First-principles data

## ordered Ga0.2Al0.8Sb (space group Imm2)
HSE06@PBE results
calculated Eg (direct): 1.742 eV
observed: Ga0.2Al0.8Sb (alloy, F-43m): band gap = 1.49 eV (300 K, cast ingot, p-type 8.6e17 to 2.8e18 cm-3, optical)

## ordered Sr0.5Ca0.5Br1.5Cl0.5 (space group R3m)
HSE06@PBE results
calculated energy gap: 5.4 eV

## NbMoS2Se2 (space group P-6m2), Sb substituting for Se, 1 in 8
GFN1-xTB (tight binding) results
DOS within ~0.4 eV of EF: 0.583 states/eV per atom

## HfSnS4 (space group C2/m), sheet, 2L
PBE+D3(BJ) results
valence band maximum below the vacuum level: 6.5 eV

## NbN(110) surface (space group I41md), 17.5-Å-thick slab
DFT-LDA results
remark: doubtful: it includes the strain energy of another functional's geometry
E_surf: 3.4 J/m²

## TaWMo(010) surface (space group Fmm2), 9.2-Å-thick slab
GGA-PBE results
workfunction: 4.6 eV

## monoclinic KO3Cl (space group P21/m)
r²SCAN results
closest atom–atom distance: 1.489 Å

## KAuS(100) surface (space group Cmcm), 12.5-Å-thick slab
r2SCAN+D4 results
valence band maximum below the vacuum level: 4.6 eV

## Mn (space group Fm-3m)
MEAM (force field) results
incompressibility: 136 GPa
observed: Mn (α, I-43m): bulk modulus = 120 GPa

## Si2CGe(11-20) surface (space group P3m1), 8.5-Å-thick slab
GGA-PBE results
remark: doubtful
DOS within ~0.2 eV of EF: 0.175 states/eV per atom

## PbSiGe2(100) surface (space group Pmn21), 6.3-Å-thick slab
DFT-LDA results
workfunction: 4.4 eV

## TaIrCo2 (space group P4/mmm)
GGA-PBE results
remark: doubtful: it includes the strain energy of another functional's geometry
E_f: -0.4 eV atom⁻¹

## TaNbC (space group P3m1), Ta_i^{×}, calculated in a cell of 27 atoms
r²SCAN results
displacement d_max of the most displaced host atom: 0.271 Å

## ordered Mg0.25Zn0.75O (space group Amm2), Cu_Zn (site 1 of 2), on 1 of 12 sublattice sites
GGA-PBE results
substitutional energy: 2.5 eV

## CsK (space group P4/mmm), (101) surface, 11.7 Å film
MS2 results
DOS within ~0.2 eV of EF: 0.938 states/eV per atom

## ordered In0.5Ga0.25Al0.25Sb0.25As0.75 (space group Pmm2)
PET-OMat-S (machine-learned potential) results
V/N: 28 Å3/atom

## ordered Si0.5Ge0.5 (space group P1)
GFN1-xTB (tight binding) results
calculated max. energy gap near EF: 0.308 eV
calculated energy of the lowest unoccupied state relative to the highest occupied state: 0.308 eV
observed: Si0.5Ge0.5 (alloy, amorphous): optical gap = 1.45 eV (film, hydrogenated a-Si,Ge:H, about 50 at.% Ge, glow discharge, Tauc plot)

## greenockite (CdS)
PET-OMat-S (machine-learned potential) results
V/N: 26 Å3/atom
observed: volume = 25.12 Å³/atom (diffraction)

## MgHfN2(110) surface (space group I-42d), 5.1-Å-thick slab
HSE06@PBE results
calculated energy gap: 2.2 eV

## ordered Cd0.8Hg0.2Te (space group Imm2)
MACE-MPA-0+D3(BJ) (machine-learned potential) results
E_f: -0.3 eV atom⁻¹

## KTaO3 (space group P4mm)
LDA (VWN) results
calculated energy gap: 2.1 eV
observed: KTaO3 (Pm-3m): band gap = 3.5 eV (n-type)

## TlGaSe2 (space group I4/mcm), (100) surface, 3.9 Å film
GGA-PBE results
calculated energy gap: 1.0 eV
observed: bulk TlGaSe2 (monoclinic, C2/c): band gap = 1.95 eV (indirect)

## Si3CGe2 (space group P3m1), Si_i^{×}, calculated in a cell of 24 atoms
GGA-PBEsol results
DOS within ~0.4 eV of EF: 0.208 states/eV per atom

## Cu3Au-type PtCu3
PET-OMat-S (machine-learned potential) results
V/N: 13 Å3/atom